PBEsol run on TiCo2 in Cmmm finished: mean atomic volume = 12 Å³/atom [experiment: TiCo2 (Fd-3m): volume = 12.55 Å³/atom (diffraction)]
PBEsol run on zinc silicon phosphide in Pna2_1, -0.75% uniaxial strain parallel to [100] finished: mean atomic volume = 19 Å³/atom
SevenNet-0 (machine-learned potential) run on Zr2Ti4FeAs2 in Amm2 finished: mean atomic volume = 17 Å³/atom
r2SCAN run on C12H30I4N2 in C2/m, under 1.5 GPa pressure finished: mean atomic volume = 10 Å³/atom [experiment: C12H30I4N2 (C2/m) at ambient pressure: volume = 11.72 Å³/atom (295 K, diffraction)]
PET-OMat-S+D3(BJ) (machine-learned potential) run on LiVPO5 in Pnma finished: mean atomic volume = 11 Å³/atom
PBEsol run on Ni2V2Si3Ge in P4mm finished: mean atomic volume = 12 Å³/atom
LDA run on NiIr2Cu3 in Pmmm finished: mean atomic volume = 12 Å³/atom
r2SCAN run on Ag3Ru4 in R-3m, (0001) plane strained biaxially by -2% finished: mean atomic volume = 15 Å³/atom
MACE-MPA-0 (machine-learned potential) run on VFeIrNi in Pmmm finished: mean atomic volume = 12 Å³/atom
r2SCANh run on SiSn in P3m1 finished: mean atomic volume = 27 Å³/atom
SevenNet-l3i5 (machine-learned potential) run on HfTiBr6 in Fm-3m (remark: not the ground state) finished: mean atomic volume = 36 Å³/atom
PBEsol run on In2AuSb in Amm2 finished: mean atomic volume = 26 Å³/atom
PBEsol run on Cr6GaGe in Pm-3, (001) plane strained biaxially by +1.2% finished: mean atomic volume = 12 Å³/atom
r2SCAN run on silver aluminium sulfide in Amm2 finished: mean atomic volume = 21 Å³/atom [experiment: AgAlS2 (P3m1): volume = 18.14 Å³/atom (diffraction)]
r2SCAN+rVV10 run on C4H16Cl4FeN2 in P2_1/c, under 1.5 GPa pressure finished: mean atomic volume = 10 Å³/atom [experiment: C4H16Cl4FeN2 (P21/c) at ambient pressure: volume = 11.92 Å³/atom (173 K, diffraction)]
PET-OMat-S (machine-learned potential) run on ZnIn2SnP4 in Amm2 finished: mean atomic volume = 25 Å³/atom
PBEsol run on PrIrSi in P4/nmm finished: mean atomic volume = 19 Å³/atom
r2SCAN run on Mo4Al2CN in P-31m finished: mean atomic volume = 13 Å³/atom
PBEsol run on Ba2Au2Zn in C2/m, (001) plane strained biaxially by -1.6% finished: mean atomic volume = 28 Å³/atom
HSE06 run on Ga2Se2Te in I4_1md, (001) plane strained biaxially by -1.5% finished: mean atomic volume = 29 Å³/atom [experiment: unstrained Ga2Se2Te (I41md): volume = 28.26 Å³/atom (diffraction)]
HSE06 run on LiOsF6 in R-3 (remark: doubtful: two programs disagree under PBEsol) finished: mean atomic volume = 14 Å³/atom
SCAN+rVV10 run on β-SnS in Cmcm, +2% biaxial strain in the (001) plane finished: mean atomic volume = 25 Å³/atom [experiment: unstrained SnS (Pnma): volume = 24.54 Å³/atom (diffraction)]
LDA run on In4AlSb2As3 in R3m finished: mean atomic volume = 29 Å³/atom
PBEsol run on In4Al2P5As in P3m1, (0001) plane strained biaxially by +1.6% finished: mean atomic volume = 25 Å³/atom
MACE-MPA-0 (machine-learned potential) run on TiNiSi-type MnCoSi, +1% uniaxial strain parallel to [010] finished: mean atomic volume = 12 Å³/atom [experiment: unstrained MnCoSi (Pnma): volume = 12.34 Å³/atom (diffraction)]
SevenNet-l3i5 (machine-learned potential) run on TaHg5 in P4/mmm (remark: doubtful: it relaxed to a cell whose proportions differ from the given one's by over 8%) finished: mean atomic volume = 24 Å³/atom
MACE-MPA-0 (machine-learned potential) run on NaAs3O4I2 in Amm2, under 2 GPa pressure finished: mean atomic volume = 18 Å³/atom
MACE-MPA-0 (machine-learned potential) run on Cr2VNb2N5 in P-1, chemically ordered, P-1 finished: mean atomic volume = 10 Å³/atom
r2SCAN run on Ag2SiSe3 in Cc finished: mean atomic volume = 25 Å³/atom
rev-vdW-DF2 run on HfVSe4 in P2_1/m, without spin polarization finished: mean atomic volume = 22 Å³/atom
rVV10 run on Cu2RhCo4Ni in P4/mmm finished: mean atomic volume = 12 Å³/atom
MACE-MPA-0 (machine-learned potential) run on Ba2NbMoO6 in Fm-3m (remark: not the ground state) finished: mean atomic volume = 15 Å³/atom